DFT results

Within r2SCAN meta-GGA, triclinic NaSbTe3O12·H2O (P1, no. 1) is found to have a density ρ of 4.75 g/cm³, a decomposition energy (negative if stable) of 16 meV per atom and an atomization energy per atom of 3.78 eV per atom.
Within r²SCAN+rVV10, KCuIn2S4 (R3m) is found to have a net magnetization of 0.00 μB/atom.
NbCoSn (F-43m) was studied in r2SCAN meta-GGA, where its atomic volume equals 17.4 A^3/atom. In the lab, it shows a volume of 17.53 Å³/atom (diffraction).
Within r²SCAN+rVV10, tetragonal NaCa3MnMo3O16 (P-4, no. 81) is found to have a net magnetization of 0.00 μB/atom.
Within r²SCAN+U, tetragonal Ni(BF4)F (P4/n, no. 85) is found to have an elastic shear modulus of 36 GPa and a Young's modulus E of 87 GPa.
NaCaAlTeO6 (R3) was studied in HSE06 hybrid DFT, where its computed Eg^dir equals 4.29 eV, its density ρ equals 4.90 g/cm³ and its decomposition energy (negative if stable) equals 59 meV per atom.
orthorhombic PoO(TeO3) (Ima2, no. 46) was studied in r²SCAN+rVV10, where its atomic volume equals 16.0 A^3/atom.
rhombohedral Ti19Ge4N16 (R-3m, no. 166) was studied in DFT (PBEsol), where its area-weighted mean surface energy from the Wulff construction equals 1.71 J/m^2, its largest {hkl} Wulff area fraction equals 43 %, its flatness of the equilibrium crystal shape equals 1.98, its crystal elongation from the Wulff construction equals 1, its degree of sphericity of the equilibrium crystal habit equals 0.85 and its formation energy of a 5 nm nanoparticle equals -1.527 eV per atom.
Within r²SCAN+rVV10, cubic Mg12Zn3ReTe16 (I-43m, no. 217) is found to have an atomic volume of 32.3 A^3/atom.
Within HSE06 hybrid DFT, half-Heusler ScRhTe is found to have a computed bandgap energy of 0.99 eV.
orthorhombic Mg3Sb2As2O6F6 (Fmm2, no. 42) was studied in r²SCAN+rVV10, where its computed Eg^dir equals 3.95 eV.
Within HSE06 hybrid DFT, Gd3Al5O12 (Ia-3d) is found to have a computed bandgap energy of 5.99 eV. When Gd3Al5O12 (Ia-3d) is measured, the optical gap is 5.87 eV (garnet, UV/vis absorption).
The (11-23) facet of rhombohedral Ni3PtGa3Al (R3, no. 146) (spin polarization neglected) was studied in r2SCAN meta-GGA, where its specific surface energy equals 1.61 J/m^2.
Within r²SCAN+U, rhombohedral Ca2MgWO6 (R3, no. 146) is found to have an E_f of -2.98 eV per atom.
Within r²SCAN+rVV10, monoclinic Lu8Hf3Se18 (C2, no. 5) is found to have a bulk modulus of 37 GPa.
Within r2SCAN meta-GGA, monoclinic CaScGaSiO6 (P21/c, no. 14) is found to have a bulk modulus of 120 GPa.
The hydrogen interstitial (H_{i}) in tetragonal CuIn2PS2 (I-4m2, no. 119) was studied in a hydrogen-like model (on r²SCAN's band mass) (remark: a hydrogen-like estimate), where its depth of the donor charge transition level from the CBM equals 0.01 eV and its deepest defect level measured from the nearest band edge equals 0.01 eV.
orthorhombic BaSc7Sb4S4 (Pmmm, no. 47) was studied in DFT (PBEsol), where its bulk modulus equals 78 GPa.
Within r2SCAN meta-GGA, Ba2SrH4Cl2 (I4/mmm) is found to have a net magnetization of 0.00 μB/atom.
Within r2SCAN meta-GGA, cubic Cd2Pt2O7 (Fd-3m, no. 227) is found to have an E_f of -0.86 eV per atom.
Within r²SCANh, triclinic Bi12In19IrO48 (P1, no. 1) is found to have a computed bandgap energy of 2.32 eV.
The (211) surface of Ta2Nb2WRe3 (Pn-3m) was studied in r2SCAN meta-GGA, where its specific surface energy equals 3.47 J/m^2.
CsIr3O6 (Cmcm) (double counting: following, kelvin: 600) was studied in r²SCAN+DMFT at 600 K, where its magnetic-ion contribution to the states at the poorer edge of the DMFT gap (0 if there is no gap or a wide band sets it) equals 0.00 %.
Within r2SCAN meta-GGA, the (105) facet of tetragonal Fe5Al4Si (P4/mmm, no. 123) is found to have a r2SCAN-calculated hydrogen adsorption energy ΔE_H of -0.43 eV.